Computed values

## PtAuHg2Ge2 [R-3m]
SevenNet-l3i5 (machine-learned potential) results
volume: 22.8 Å³/atom

## Ti2PtPdSi4 [Pm]
MACE-MPA-0 (machine-learned potential) results
remark: doubtful: it relaxed to a cell whose proportions differ from the given one's by over 8%
shear modulus (Hill average): 38.27 GPa
Young's modulus (Hill average): 102.8 GPa
Poisson's ratio (Hill average): 0.344
longitudinal speed of sound in a polycrystal: 4.885 km/s
transverse speed of sound in a polycrystal: 2.385 km/s
elastic Debye temperature: 318.4 K

## LiF [Fm-3m], +1.6% uniaxial strain along [001], other dimensions held
DFT (PBEsol) results
mean distance to the nearest neighbour: 1.999 Å
shortest distance from Li to its first shell of neighbours: 1.999 Å
longest distance from Li to its first shell of neighbours: 2.031 Å

## C54 TiSi2 [Fddd], (010) in-plane biaxial strain of -0.8%
DFT (PBEsol) results
density of states at the Fermi level: 0.379 states/eV per atom
mean in-plane stress, positive in tension: -3.923 GPa

## nickeline (NiAs), external pressure of 2.5 GPa
DFT (PBE) results
resistivity times mean free path, ρλ (in the basal plane): 8.505 10⁻¹⁶ Ω m²
resistivity times mean free path, ρλ (along c): 7.820 10⁻¹⁶ Ω m²

## zinc-blende GaBi [F-43m]
DFT (PBEsol) results
Poisson's ratio (Hill average): 0.284
longitudinal speed of sound in a polycrystal: 3.108 km/s
transverse speed of sound in a polycrystal: 1.708 km/s
elastic Debye temperature: 179.0 K

## LaLuAl2O6 [P4/mmm], on the lattice of LaFeAl2O6
DFT (PBE) results
calculated smallest direct gap: 3.699 eV

## ordered Hf0.4Zr0.2Ti0.4N [Imm2], (100) in-plane biaxial strain of +0.8%
MACE-MPA-0 (machine-learned potential) results
energy relative to the unstrained cell: 2.026 meV/atom
mean in-plane stress, positive in tension: 3.625 GPa

## CaV2P2O10 [Fdd2]
PBE+U results
lattice constant a: 11.76 Å
lattice constant b: 16.06 Å
lattice constant c: 7.312 Å
experiment: a = 11.774, b = 15.777, c = 7.163 Å (face-centered orthorhombic, powder X-ray diffraction, on the paper's own axes)

## NbP [P-6m2]
WC results
remark: doubtful: it includes the strain energy of another functional's geometry
formation energy: -1.08 eV/atom

## BAlNP [Pmc21]
DFT (PBEsol) results
shear modulus (Hill average): 84.79 GPa
Young's modulus (Hill average): 217.8 GPa
Poisson's ratio (Hill average): 0.284
longitudinal speed of sound in a polycrystal: 9.712 km/s
transverse speed of sound in a polycrystal: 5.331 km/s

## TaSi7C8 [P3m1]
DFT (r2SCAN) results
density of states within about 0.4 eV of the Fermi level: 0.104 states/eV per atom

## Zr2TiSnS8 [C2/m], ordered C2/m structure with 33% unlike-atom pairs
DFT (PBE) results
density: 3.615 g/cm³
mean distance to the nearest neighbour: 2.505 Å
lattice constant a: 12.87 Å
lattice constant b: 7.402 Å
lattice constant c: 12.50 Å
β of the conventional cell: 110.8 °

## Bi3GaO6 [R3]
DFT (PBE) results
formation energy: -1.28 eV/atom

## Co2Os2O7 [Fd-3m]
PBE+U results
lattice constant a: 9.997 Å

## CsInCl2 [Cmcm]
DFT-LDA results
remark: doubtful: it includes the strain energy of another functional's geometry
formation energy: -1.49 eV/atom

## wurtzite InP [P6_3mc]
rSCAN results
lowest optical phonon at the zone centre (negative if imaginary): 65.53 cm⁻¹

## In3ScAl2N6 [P31m]
DFT (PBE) results
bulk modulus: 145 GPa

## La2FeAlO6 [Fm-3m], external pressure of 6 GPa
DFT (PBE) results
net magnetic moment: 0.50 μB/atom

## ordered Cd0.2Hg0.4Zn0.4Te [Imm2], ε_[100] = +0.75%, uniaxial
PET-OMAD-S+D3(BJ) (machine-learned potential) results
lowest optical phonon at the zone centre (negative if imaginary): 10.74 cm⁻¹

## MgCu4O5 [P6_3mc]
SevenNet-l3i5 (machine-learned potential) results
remark: doubtful: it relaxed to a cell whose proportions differ from the given one's by over 8%
formation energy: -0.84 eV/atom

## ordered GaSb0.25As0.75 [P3m1]
GFN1-xTB (tight binding) results
volume: 25.3 Å³/atom

## rhombohedral BiFeO3 [R3c], +2.4% biaxial strain in the (0001) plane, other dimensions held
DFT (PBEsol) results
largest spin moment on one atom: 3.664 μB
mean in-plane stress, positive in tension: 7.601 GPa
experiment: BiFeO3 (R3c): ordered moment = 3.9 μB (for Fe, give or take 0.2, including the spin that spreads onto neighbouring oxygen, at 5 K, by inelastic neutron scattering, on a single crystal)

## GeSe, sheet
HSE06+D3(BJ) results
calculated band gap: 3.03 eV

## W6PtAl [Pm-3]
PW91 results
density of states within about 0.2 eV of the Fermi level: 0.438 states/eV per atom

## delta-WN [P-6m2], +1.5% uniaxial strain along [11-20], other dimensions held
DFT-LDA results
density of states within about 0.2 eV of the Fermi level: 0.523 states/eV per atom
mean Fermi velocity: 6.899 10⁵ m/s

## cubic perovskite SrTaO3 [Pm-3m]
DFT-LDA results
volume: 12.6 Å³/atom

## Ga5InN6 [P3m1], -1% biaxial strain in the (0001) plane
HSE06@PBE results
calculated smallest direct gap: 1.923 eV

## BiSbSe3 [Cm]
PBE+D3(BJ) results
formation energy: -0.33 eV/atom

## HfZr2TaN4 [P3m1], (0001) in-plane biaxial strain of -1%
DFT (PBE) results
density of states within about 0.4 eV of the Fermi level: 0.330 states/eV per atom
energy relative to the unstrained cell: 4.363 meV/atom
mean in-plane stress, positive in tension: -5.948 GPa

## CaAl2HfO6 [R32], external pressure of 12 GPa
hybrid DFT (HSE06) results
calculated smallest direct gap: 5.650 eV

## Co2Pt3PdNi2 [Pmm2], (100) plane strained biaxially by -3%, remaining dimensions unchanged
optB88-vdW results
calculated band gap: 0.00 eV